DFT results

crystal	space group	experiment	functional	remark	heat of formation [eV atom⁻¹]
niobium carbide	P63mc, No. 186	NbC (Fm-3m): formation enthalpy -141 kJ/mol	DFT (PBEsol)	-	0.02
Hf2Zr3N5	C2/m	-	optB88-vdW	doubtful: it includes the strain energy of another functional's geometry	-2.05
BaHf3O6	R32	-	DFT (PBEsol)	-	-3.00
PtAsCu6	Fm-3m, No. 225	-	PET-OMat-S (machine-learned potential)	-	-0.05
tantalum pentoxide	Pbam, No. 55	Ta2O5 (phase not stated): formation enthalpy -489 kcal/mol (298 K)	DFT-LDA	-	-3.10
TiWO5	I4mm	-	DFT (PBEsol)	doubtful: it includes the strain energy of another functional's geometry	-2.41
lutetium monoselenide	P63/mmc, No. 194	-	DFT-LDA	-	-1.69
TiSn2PtSe8	C2/m, No. 12	-	DFT (PBEsol)	-	-0.51
fluorite-type platinum dialuminide	-	formation enthalpy -252 kJ/mol (quoted from the de Boer and Pretorius compilations)	optB88-vdW	-	-0.96
KSrFe4As4	C2/m, No. 12	-	DFT (PBEsol)	-	-0.42
4H-zinc sulfide	-	ZnS (phase not stated): formation enthalpy -205.98 kJ/mol (298.15 K)	DFT (PBEsol)	-	-0.81
HfZr2Si3C6	P31m, No. 157	-	MACE-MPA-0 (machine-learned potential)	-	0.01